* wurtzite CdS (space group P6$_{3}$mc): PET-MAD-S 1.6 (machine-learned potential) mean atomic volume 25 Å^3/atom [experiment: volume 25.12 Å³/atom (diffraction)]
* ZnInAsS (space group R3m): DFT-r2SCAN mean atomic volume 24 Å^3/atom